Calculated properties

[MACE-MPA-0+D3(BJ) (machine-learned potential)] Gd₂O₂Se (space group P-3m1, No. 164): volume = 17.7 Å³ per atom [measured: volume = 17.81 Å³/atom (diffraction)]
[r2SCAN] CdZnO2 (space group P3m1): volume = 14.1 Å³ per atom
[PBEsol] CuSc₂GeN₄ (space group P-6m2, No. 187): volume = 12.0 Å³ per atom
[PBE] VTaN₂ (space group Imm2, No. 44): volume = 9.9 Å³ per atom
[PBEsol] Mo₃NbTa₄C₆ (space group Pm, No. 6): volume = 11.7 Å³ per atom
[EAM (force field)] CoMg₂ (space group P6₂22, No. 180) (remark: doubtful: it relaxed to a cell whose proportions differ from the given one's by over 8%): volume = 19.1 Å³ per atom
[PBE+D3(BJ)] PbSiAs₂ (space group R3m, No. 160): volume = 27.8 Å³ per atom
[PET-OMat-S+D3(BJ) (machine-learned potential)] Bi2Te2Se (space group R-3m): volume = 31.6 Å³ per atom
[PBEsol] V₂BiLuO₈ (space group I-4, No. 82): volume = 11.9 Å³ per atom
[MACE-MPA-0+D3(BJ) (machine-learned potential)] 3R-MoS₂: volume = 17.5 Å³ per atom [measured: volume = 17.68 Å³/atom (diffraction)]
[SevenNet-0 (machine-learned potential)] beta-MnNi: volume = 12.4 Å³ per atom [measured: volume = 13.23 Å³/atom (diffraction)]
[MACE-MPA-0 (machine-learned potential)] BiY₃O₄Se₂ (space group Amm2, No. 38): volume = 18.3 Å³ per atom
[PET-OMat-S (machine-learned potential)] Ga6PAs2Sb3 (space group Pm): volume = 26.2 Å³ per atom
[PBE+D3] SbSI (space group Pnma, No. 62): volume = 31.4 Å³ per atom [measured: volume = 29.49 Å³/atom (diffraction)]
[PET-OMAD-S (machine-learned potential)] ordered Cd₀.₇₅Zn₀.₂₅S₀.₅Se₀.₅ (space group Cm, No. 8): volume = 24.9 Å³ per atom
[PBEsol] TiO2-II (space group Pbcn): volume = 10.1 Å³ per atom [measured: TiO2 (P42/mnm): volume = 10.41 Å³/atom (diffraction)]
[PBEsol] NbNaSe₂ (space group P6₃/mmc, No. 194): volume = 19.9 Å³ per atom [measured: volume = 20.10 Å³/atom (diffraction)]
[MACE-MPA-0 (machine-learned potential)] Sc2GeSiO7 (space group Cm): volume = 12.3 Å³ per atom
[PBEsol] Bi₃SbSeTe₅ (space group Cm, No. 8): volume = 32.2 Å³ per atom
[PET-MAD-S 1.6 (machine-learned potential)] ordered K₀.₅Li₀.₅I₀.₅Br₀.₅ (space group Cm, No. 8): volume = 31.0 Å³ per atom
[LDA] AlBP₂ (space group P-4m2, No. 115): volume = 15.5 Å³ per atom
[LDA] ordered In₀.₅Ga₀.₅Se (space group P3m1, No. 156): volume = 25.8 Å³ per atom
[PBEsol] wurtzite InAs (space group P63mc): volume = 28.2 Å³ per atom [measured: InAs (F-43m): volume = 27.79 Å³/atom (diffraction)]
[PBEsol] V3GeN (space group Cmcm): volume = 11.5 Å³ per atom